| compound | space group | system | functional | result | measured |
|---|---|---|---|---|---|
| trigonal Mg4GeSiO8 | P3m1 | - | DFT (PBE) | lattice constant a 6.037 Å; lattice constant c 4.906 Å | - |
| trigonal GeSi2C2Sn | P3m1 | - | DFT (r2SCAN) | lattice constant a 3.500 Å; lattice constant c 17.61 Å | - |
| monoclinic SnZn2SiN4 | Pc | aluminum incorporated on the zinc sublattice (site 1 of 2), x_Al = 12.5% | DFT (r2SCAN) | lattice constant a 5.267 Å; lattice constant b 5.547 Å; lattice constant c 8.344 Å; mean distance from the doped site to its 4 nearest neighbours 1.912 Å; change in volume per atom 0.183 % | - |
| rhombohedral AlInB2P4 | R3m | - | DFT (r2SCAN) | lattice constant a 3.602 Å; lattice constant c 36.42 Å | - |
| rhombohedral Ti2CN | R-3m | - | DFT (r2SCAN) | lattice constant a 3.031 Å; lattice constant c 29.71 Å | - |
| tetragonal Si2GeSn | P-4m2 | biaxially strained by +2.4% in the (001) plane | DFT (LDA) | lattice constant a 4.144 Å; lattice constant c 5.618 Å | - |
| In2AlAsSb2 | Cm | - | DFT (PBEsol) | lattice constant a 7.628 Å; lattice constant b 13.28 Å; lattice constant c 4.400 Å; density 5.243 g/cm³; mean distance to the nearest neighbour 2.615 Å; mean distance from Al to its 4 nearest neighbours 2.600 Å | - |
| monoclinic Ga2InP3 | Cm | biaxially strained by -3.6% in the (11-20) plane ({110} in cubic notation) | DFT (PBE) | lattice constant a 6.677 Å; lattice constant b 4.096 Å; lattice constant c 9.479 Å | - |
| MgCu2-type Al2Ca | - | lanthanum incorporated on the calcium sublattice, x_La = 12.5% | DFT (PBE) | lattice constant a 8.028 Å; mean distance from the doped site to its 16 nearest neighbours 3.370 Å; change in volume per atom 0.633 % | - |
| PbS | P63mc | - | r2SCAN+rVV10 | lattice constant a 4.088 Å; lattice constant c 7.461 Å | - |
| monoclinic SnGe5Se2Te4 | Cm | carbon incorporated on the germanium sublattice (site 2 of 5), x_C = 10% | DFT (PBEsol) | lattice constant a 21.04 Å; lattice constant b 4.071 Å; lattice constant c 7.392 Å; mean distance from the doped site to its 6 nearest neighbours 2.825 Å; change in volume per atom -2.212 % | - |
| CoWP | Pnma | - | DFT (PBE) | lattice constant a 5.789 Å; lattice constant b 3.754 Å; lattice constant c 6.744 Å; density 12.41 g/cm³; mean distance to the nearest neighbour 2.252 Å; shortest distance between two atoms 2.186 Å | - |
| rhombohedral PbSnSTe | R3m | aluminum incorporated on the lead sublattice, on 1 of 7 sublattice sites | DFT (PBE) | lattice constant a 4.430 Å; lattice constant c 21.07 Å; mean distance from the doped site to its 3 nearest neighbours 2.402 Å; change in volume per atom -2.736 % | - |
| beta-MoGe2 | I4/mmm | - | DFT (PBE) | lattice constant a 3.335 Å; lattice constant c 8.286 Å; density 8.695 g/cm³; mean distance to the nearest neighbour 2.691 Å; shortest distance between two atoms 2.680 Å | a = 3.313, c = 8.195 Å (β, X-ray diffraction), density = 8.91 g/cm³ (β, MoSi2 type, calculated from X-ray cell) |
| trigonal Ga2SeS | P3m1 | - | PBE+D3(BJ) | lattice constant a 3.693 Å; lattice constant c 31.31 Å | - |
| orthorhombic Sb2S3 | Pnma | - | PBE+D3(BJ) | lattice constant a 11.16 Å; lattice constant b 3.841 Å; lattice constant c 10.91 Å; density 4.821 g/cm³; mean distance to the nearest neighbour 2.545 Å; mean spacing of the layers 5.582 Å | a = 11.334 Å (powder XRD, on the paper's own axes), density = 4.64 g/cm³ (black, 298 K) |